Calculated properties

FNiO$_{3}$Se (space group P2$_{1}$/c, monoclinic) by r²SCAN => maximum local spin moment 1.480 μ_B
Nd$_{2}$NiO$_{4}$ (space group Fmmm, orthorhombic) by r²SCAN => maximum local spin moment 2.896 μ_B; vs lab value: Nd2NiO4 (low-temperature tetragonal (LTT) Ruddlesden-Popper, P42/ncm): ordered moment 3.2 μB (powder, for Nd, 1.5 K, earlier experiment)
EuSrHfZrO6 (space group F-43m) by r²SCAN => maximum local spin moment 6.593 μ_B
CdMnS$_{2}$ (space group R3m, rhombohedral) by GGA-PBEsol (remark: not the ground state) => maximum local spin moment 4.079 μ_B, energy relative to the Cm phase 14.16 meV/atom
Cs$_{2}$Mn$_{2}$O$_{5}$Rb$_{2}$ (space group C2/c, monoclinic) by r²SCAN => maximum local spin moment 3.670 μ_B
kappa-AlCCo$_{3}$, cell parameters taken from MgCo$_{3}$C by TPSS => maximum local spin moment 0.630 μ_B
CrGeTe$_{3}$ (space group R$\bar{3}$, rhombohedral) by rev-vdW-DF2 => maximum local spin moment 3.008 μ_B; vs lab value: ordered moment 3 μB (layered van der Waals crystal, ferromagnetic, single crystal, for Cr, 10 K, magnetization)
CoLi$_{2}$Mn$_{3}$O$_{8}$ (space group C2/m, monoclinic) by r²SCAN => maximum local spin moment 3.740 μ_B
Cl$_{3}$Mn (space group P3$_{2}$12, trigonal) by PBE0 (remark: not the ground state) => maximum local spin moment 3.739 μ_B
AlMo$_{4}$Se$_{8}$ (space group R3m, rhombohedral) by GGA-PBEsol => maximum local spin moment 0.180 μ_B
Ni3SO6 (space group R3), spins alternating (10-10) planes by optB88-vdW => maximum local spin moment 1.428 μ_B
NaCa2Co3O6 (space group Fmmm) by r²SCAN => maximum local spin moment 1.300 μ_B
rutile-type CoF$_{2}$ by LDA => maximum local spin moment 2.427 μ_B; vs lab value: ordered moment 2.57 μB (for Co, at a low temperature)
CrLi$_{4}$Mn$_{3}$O$_{8}$ (space group P$\bar{1}$, triclinic) by PBE+U => maximum local spin moment 3.830 μ_B
CoSnO3 (space group R-3) by rev-vdW-DF2 (remark: not the ground state) => maximum local spin moment 2.533 μ_B
Cr$_{3}$Li$_{2}$MgO$_{8}$ (space group R$\bar{3}$m, rhombohedral) by PBE+U => maximum local spin moment 2.160 μ_B